DFT results

Compound & Symmetry & System & experiment & Method & Remark & Result \\
\hline
ZnSe & - & (110) film, about 8 Å thick, with O for the outermost Se & - & revTPSS & - & calculated band gap E_g 0.7 eV \\
SiO₂ (110) surface & C222₁ & d_slab = 13.2 Å & SiO2 (amorphous): ionisation energy = 9.4 eV & PBEsol & - & IP 6.3 eV \\
tetragonal zircon BiVO₄ & - & neutral v_Bi defect, cell size N_atoms = 36 & - & PBE & doubtful: the moment doesn't fit the electron count, so bands are partly filled on this k-mesh & calculated largest E_g near the Fermi energy 2.611 eV; calculated E_gap (HOMO-LUMO) 0.000 eV \\
PdSe₂ (100) surface & Pa-3 & d_slab = 12.4 Å & - & PBE & - & surface energy per unit area 0.2 J/m^2 \\
Zr₃Ta₃Mo₂Si₄ & Amm2 & Mn_Mo defect (next to 1 Mo, 4 Si, 6 Ta and 4 Zr), 1/4 substitution & - & PBEsol & - & substitution energy 0.9 eV \\
ordered Hf₀.₂₅Ti₀.₇₅O₂ & Cmmm & neutral V_O defect (site 3 of 3), 24-atom supercell, elemental reference states & - & SevenNet-0 (machine-learned potential) & - & E_form 4.2 eV \\
CsGaS₂-mC16 & - & neutral V_Cs defect, cell size N_atoms = 32 & - & PBE & - & mean radial displacement of the defect's first coordination shell (positive outward) 0.096 Å; largest displacement magnitude among host-lattice atoms 0.383 Å \\
InGa₂Al₂As₅ & Cm & - & - & PET-OMAD-S (machine-learned potential) & - & Voigt–Reuss–Hill shear modulus 33.11 GPa; isotropic Young's modulus in the Voigt–Reuss–Hill (VRH) scheme 84.36 GPa; Poisson's ratio ν_H in the Hill approximation 0.274; theoretical Vickers hardness (H_v, empirical model) 4.999 GPa; longitudinal wave velocity of the polycrystalline aggregate 4.725 km s⁻¹; v_t (polycrystal) 2.636 km s⁻¹ \\
FeTi₂S₄ (001) surface & C2/m & d_slab = 15.2 Å & - & PBEsol & - & mean nearest-neighbour distance 2.279 Å; distance between the top and bottom atomic planes of the slab 14.62 Å; shortest interatomic distance d_min 2.215 Å \\
GaAlNP & R3m & Zn_Ga defect, 1/7 substitution & - & PET-OMat-S (machine-learned potential) & - & substitution energy 0.4 eV \\
chalcopyrite CuGaSe₂ & - & Hg_Cu defect, 1/8 substitution & - & PBE & doubtful: it includes the strain energy of another functional's geometry & substitution energy 1.1 eV \\
CoFe & P21/m & (010) surface, 11.8 Å film & - & PBEsol & - & mean nearest-neighbour distance 2.383 Å; distance between the top and bottom atomic planes of the slab 9.922 Å; shortest interatomic distance d_min 2.351 Å \\
WC-type ZrTe & - & - & volume = 23.68 Å³/atom (diffraction) & PBE & - & volume per atom 24 Å3/atom \\
Zr₂SO₃ & Pmn2₁ & - & - & PBEsol & - & ΔH_f -2.8 eV atom⁻¹ \\
Al3PAsSb & Cm & - & - & PBEsol & - & ΔH_f -0.3 eV atom⁻¹ \\
In4P2AsSb & Cm & (010) surface, 4.4 Å film & - & r2SCAN & - & electron affinity χ 3.5 eV \\